DFT results

HISS+SOC run on AuBaSbSe3 (P21/m), (0 1 0) slab, thickness t = 4.1 Å (remark: doubtful: this k-mesh is coarse for a metal) finished: electron affinity = 4.25 eV
HISS run on Ga2SSeTe (Cm), (010) surface, 9.7 Å film finished: electron affinity = 3.55 eV
HSE06 hybrid DFT run on Bi2Mg2Sr (P-1), Y_{Sr} center, 1-in-5 replacement (remark: doubtful: it includes the strain energy of another functional's geometry) finished: substitution energy = 1.57 eV
MS-PBEl run on Ba2SrCl6 (Immm) (remark: doubtful: it includes the strain energy of another functional's geometry) finished: energy of formation = -2.60 eV per atom
r2SCAN meta-GGA run on Sn2NaKCl6 (R3), V_{Cl}× center (site 1 of 2), 30-atom supercell finished: mean outward shift of the defect site's first shell of neighbours = -0.239 Å, largest shift of a host atom = 0.652 Å
HSE06+D3(BJ) run on BaP2O4H4 (Ccce), Cl_{O} center, 1-in-16 replacement (remark: doubtful) finished: calculated widest gap near the Fermi level = 2.334 eV
r²SCAN+D3(BJ) run on hafnium diselenide (C2/m) finished: calculated band gap = 0.75 eV [expt.: HfSe2 (phase not stated): band gap 1.13 eV (indirect, bulk)]
DFT (PBEsol) run on strontium pyroantimonate (Cmcm) finished: volume = 14.1 Å³ per atom
HSE06 hybrid DFT run on Mg4La4Bi3SbO2 (Amm2) finished: energy of formation = -1.37 eV per atom
EV93 run on Pb2IrCoNb2 (P-4m2) (remark: doubtful) finished: hole mass (harmonic mean over directions) = 0.417 m_e
HSE06 hybrid DFT run on SnNbZr (I4/mmm), (0 0 1) slab, thickness t = 15.4 Å finished: work function = 3.52 eV
r²SCAN+rVV10 run on GaRh2Mn (Fm-3m), (1 1 0) slab, thickness t = 6.3 Å finished: density of states within about 0.2 eV of the Fermi level = 0.610 states/eV per atom, largest spin moment on one atom = 4.205 μB
HSE06 hybrid DFT run on SnNiMn (P63/mmc), (11-20) slab, thickness t = 8.6 Å finished: density of states within about 0.2 eV of the Fermi level = 0.259 states/eV per atom, spin polarisation near the Fermi level = 1.40 %, largest spin moment on one atom = 4.405 μB
r2SCAN meta-GGA run on Mg2NbN3 (C2/c) finished: mean electron mass = 0.64 electron masses
SevenNet-l3i5 (machine-learned potential) run on CuNiLaCa (Amm2), (0 1 0) slab, thickness t = 7.9 Å finished: surface energy = 0.70 J/m²
vdW-DF3-opt1 run on silver(I) fluoride (P63/mmc), (10-10) slab, thickness t = 13.2 Å (remark: doubtful: it includes the strain energy of another functional's geometry) finished: surface energy = 0.52 J/m²
DFT (PBEsol) run on Pd4Ni2TiSc (P-4m2) finished: calculated band gap = 0.00 eV
DD-RSH-CAM+SOC run on tetradymite-type Bi2Te2Se, Ge_{Te} center, 1-in-14 replacement finished: calculated widest gap near the Fermi level = 0.535 eV [expt.: undoped Bi2Te2Se (kawazulite, rhombohedral tetradymite-type, R-3m): band gap 0.3 eV (single crystal, 295 K, infrared reflectance with Kramers-Kronig analysis)]
r2SCAN meta-GGA run on Ag4Cd2SnGeS8 (Pm) finished: hole mass (harmonic mean over directions) = 0.458 m_e, energy of mixing from Ag2CdGeS4 and Ag2CdSnS4 in the Pmn21 structure = 1.876 meV/atom
optPBE-vdW run on Zr5Ge3 (Fmmm), neutral H interstitial, 32-atom cell finished: density of states within about 0.4 eV of the Fermi level = 0.882 states/eV per atom
rVV10 run on SbSeCl, I_{Cl} center in a sheet, 1-in-12 replacement (remark: doubtful) finished: electron affinity = 4.66 eV
rSCAN run on RbHgBr3 (C2/m), (001) surface, 10.2 Å film finished: electron affinity = 3.70 eV
r2SCAN meta-GGA run on SnMg4Te4Se (Cm) finished: mean electron mass = 0.84 electron masses
r2SCAN meta-GGA run on Sc4PS4 (I4/m), (110) surface, 5.8 Å film finished: density of states within about 0.2 eV of the Fermi level = 0.605 states/eV per atom
r2SCAN meta-GGA run on strontium tellurate (P2/c) finished: mean electron mass = 0.54 electron masses
r2SCAN meta-GGA run on PtNbGe (Pnma), (0 1 0) slab, thickness t = 3.9 Å finished: density of states within about 0.2 eV of the Fermi level = 0.543 states/eV per atom
HSE06 hybrid DFT run on Sc3URe8 (P3m1) finished: density of states within about 0.4 eV of the Fermi level = 0.554 states/eV per atom, spin polarisation near the Fermi level = -7.80 %, largest spin moment on one atom = 1.867 μB
PET-OMat-S (machine-learned potential) run on TiHfN2 (I41/amd) (remark: without LO-TO splitting) finished: top optical phonon = 532 cm⁻¹
r2SCAN meta-GGA run on Cs5CuBi2 (R-3m), neutral Bi vacancy, 32-atom cell finished: mean outward shift of the defect site's first shell of neighbours = 0.000 Å, largest shift of a host atom = 0.376 Å
SG4 run on La2Au (Pnma), (001) surface, 14.1 Å film finished: density of states within about 0.2 eV of the Fermi level = 1.172 states/eV per atom
DFT (PBEsol) run on AgPd2V (P4/mmm), (1 1 0) slab, thickness t = 7.8 Å finished: work function = 4.66 eV
SG4 run on Al2ZnCu4Ti (P4/mmm), Li_{Zn} center, 1-in-4 replacement (remark: doubtful: it includes the strain energy of another functional's geometry) finished: substitution energy = -0.14 eV